{"formula": "trigonal platinum disulfide", "sg": "P-3m1", "case": "(0001) in-plane biaxial strain of +2%", "xc": "MACE-MPA-0+D3(BJ) (machine-learned potential)", "remark": "without LO-TO splitting", "maximum zone-center phonon frequency (no LO-TO splitting) [cm⁻¹]": 315, "lab value": "PtS2 (P-3m1): highest zone-centre phonon 343 cm⁻¹ (film, Raman)"}
{"formula": "trigonal ordered Hg0.5Zn0.5Te", "sg": "P3m1", "case": "lattice fixed to that of CdZnTe2", "xc": "PBE", "remark": "without LO-TO splitting", "maximum zone-center phonon frequency (no LO-TO splitting) [cm⁻¹]": 164}
{"formula": "monoclinic AlB2N2P", "sg": "Cm", "case": "under uniaxial strain of -1.5% in the [001] direction", "xc": "PET-MAD-S 1.6+D3(BJ) (machine-learned potential)", "remark": "without LO-TO splitting", "maximum zone-center phonon frequency (no LO-TO splitting) [cm⁻¹]": 1400}
{"formula": "SnPtS4", "sg": "P-3m1", "case": "on the lattice of SnPtSe4", "xc": "rVV10", "remark": "without LO-TO splitting", "maximum zone-center phonon frequency (no LO-TO splitting) [cm⁻¹]": 294}